In the lab, Nb2O5 (orthorhombic T-phase, Pbam) shows a band gap of 3.42 eV (powder, UV-vis spectroscopy).
Task: estimate the DFT-PBEsol result for Nb2O5 in Pbam.
Answer: calculated smallest direct gap 2.553 eV

Measurements on unstrained LaNbO4 (monoclinic fergusonite, C2/c) find a band gap of 4.35 eV (powder, UV-vis diffuse reflectance).
Task: estimate the HSE06@PBE result for LaNbO₄ (lanthanum niobium oxide) in C2/c (with the lattice vectors of YNbO₄).
Answer: calculated smallest direct gap 5.855 eV